Computed values

Q: What does r²SCAN give for the (112) face of lanthanum palladium germanide (La3Pd4Ge4) (Immm, #71)?
A: The surface energy is 1.12 J m-2.

Q: What does r2SCAN+U give for RhCr8Sc7Te8O48 (P-1, #2)?
A: The magnetic moment is 0.00 Bohr magnetons per atom.

Task: estimate the r²SCAN result for LuMn2Si2 (I4/mmm).
Answer: magnetic moment 0.00 Bohr magnetons per atom

Task: estimate the r²SCAN result for Ge as a dilute alloying solute in Ti9C2N4 (P-3c1, #165).
Answer: heat of solution of germanium on the carbon sublattice 1.22 eV, enthalpy of solution of Ge substituting for C at the solubility limit 2.79 eV and ΔV per Ge-for-C substitution 14.5 Å^3

Task: estimate the HSE06 result for Ca3Ga4O9 (Cmm2).
Answer: magnetic moment 0.00 Bohr magnetons per atom

Task: estimate the r²SCAN result for Fe5Ga3 (Cmmm).
Answer: elongation of the Wulff polyhedron 1.061, flatness of the Wulff polyhedron 1.02, fractional area of the dominant set of symmetry-equivalent faces on the Wulff polyhedron 61 %, weighted surface energy of the Wulff shape 1.59 J m-2, E_form (5 nm NP) 0.070 eV per atom and equilibrium crystal shape (ECS) sphericity Ψ 0.93

Q: What does r2SCAN+rVV10 give for NaGe3Te4(010) surface (Cmmm, #65)?
A: The surface energy is 0.27 J m-2.

Task: estimate the r2SCAN+rVV10 result for Fe4AlGe (C2/m).
Answer: K_0 156 GPa

Task: estimate the r2SCAN+U, scaled to measurement result for lithium zinc gallium selenide (LiZn2GaSe4) (I-42m, #121).
Answer: r²SCAN+U emission energy E_em of Mn²⁺ 2.13 eV

Task: estimate the r2SCAN+rVV10 result for Rb6Si10O23 (Amm2).
Answer: formation enthalpy -2.87 eV per atom

Q: What does HSE06+D3 give for BiSb15Br48 (Cm, #8)?
A: The magnetic moment is 0.00 Bohr magnetons per atom.

Task: estimate the r2SCAN+U result for Fe7AlP8O32 (P1, #1) (remark: the magnetic order is undecided).
Answer: largest site-resolved magnetic moment 3.86 μ_B, saturation magnetisation μ_0M_s 0.08 T and FM stabilisation energy against the most favourable competing order -14 meV per magnetic atom

Experimentally, HfSe2 (P-3m1) has a smallest direct gap of 2.02 eV (1T, reflectivity), a band gap of 1.24 eV (300 K, transmittance and thermoreflectance) and a density of 7.46 g/cm³.
Task: estimate the HSE06+D3 result for hafnium(IV) selenide (P-3m1, #164).
Answer: theoretical minimum direct energy gap 2.06 eV, theoretical band gap including spin-orbit coupling 0.66 eV, theoretical density 7.86 g/cc and decomposition energy ΔE_d (compound minus competing phases) -169 meV atom⁻¹

Q: What does r2SCAN+rVV10 give for rock-salt SnAs (Fm-3m) (remark: with most of the surface rearranged)?
A: The elongation of the Wulff polyhedron is 1, the flatness of the Wulff polyhedron is 1, the fractional area of the dominant set of symmetry-equivalent faces on the Wulff polyhedron is 68 %, the weighted surface energy of the Wulff shape is 0.535 J m-2, the E_form (5 nm NP) is 0.013 eV per atom and the equilibrium crystal shape (ECS) sphericity Ψ is 0.92.

Task: estimate the HSE06 result for LiAg7Ta4Nb4O24 (I4mm).
Answer: theoretical band gap E_g 2.88 eV

Q: What does r²SCAN give for the (331) face of Zr-Tc-Al compound Zr2TcAl (Fm-3m, #225)?
A: The surface energy is 1.92 J m-2.

Task: estimate the r²SCAN result for the (0001) surface of BiInTeO6 (P-31c).
Answer: ionisation energy 5.91 eV

Task: estimate the r²SCAN result for ZrMoN2 (Pnma).
Answer: formation enthalpy -1.29 eV per atom

Task: estimate the r2SCAN+rVV10 result for mercury thallium telluride (Hg6Tl2Te) (C2/c, #15).
Answer: magnetic moment 0.00 Bohr magnetons per atom

Q: What does r2SCAN+rVV10 give for Mg2Cu3Zn (P63/mmc)?
A: The formation enthalpy is -0.16 eV per atom.

Task: estimate the r²SCAN result for Cd4TeS3(110) surface (P-43m, #215).
Answer: surface energy 0.36 J m-2

Q: What does r2SCANh give for TaBa16P7O24N8 (Cm, #8)?
A: The formation enthalpy is -2.62 eV per atom.

Task: estimate the HSE06 result for SnY16C7S8 (P-1, #2).
Answer: atomic volume 19.8 A^3/atom

Task: estimate the r2SCAN+rVV10 result for the (110) face of mercury beryllium sulfide (HgBeS2) (I-42d, #122).
Answer: semi-local DFT electron affinity (EA) 4.25 eV and ionisation energy I at the semilocal level 6.14 eV

Task: estimate the the study of adsorption in HSE06+D4 (starting from r2SCAN's structures) result for the (10-1) surface of Hf2CuAs (P21/m).
Answer: energy of adsorption of hydrogen from D4-corrected HSE06 -0.66 eV

Q: What does r²SCAN give for the Ca-Ni-Ga compound CaNi3Ga2 (P6/mmm, #191)?
A: The magnetic moment is 0.00 Bohr magnetons per atom.

Task: estimate the rev-vdW-DF2 result for actinium aluminum oxide (AcAlO3) (Pm-3m, #221).
Answer: theoretical density 8.68 g/cc and decomposition energy ΔE_d (compound minus competing phases) -128 meV atom⁻¹

Q: What does r²SCAN give for Ba3Zn2Sb4 (C2/m)?
A: The atomic volume is 33.8 A^3/atom.

Q: What does r²SCAN give for cadmium beryllium sulfide (CdBeS2) (I-42d, #122)?
A: The modulus of elasticity in shear is 35 GPa and the Young's modulus E is 91 GPa.

Q: What does RPBE give for the (010) face of dysprosium iron germanide (DyFe6Ge6) (Cmcm, #63)?
A: The adsorption energy of atomic hydrogen at the GGA-RPBE level is -0.28 eV, the DFT-RPBE OH adsorption energy is -0.94 eV and the RPBE-calculated ΔE_ads(H) − ΔE_ads(OH) is 0.66 eV.

Q: What does r²SCAN give for the (11-2) surface of U2CoGe2 (C2/m)?
A: The work function φ is 3.80 eV.

Task: estimate the BEEF-vdW, on RPBE's structures result for the (111) surface of Ta5AuS (F-43m).
Answer: E_ads(H) from BEEF-vdW -0.88 eV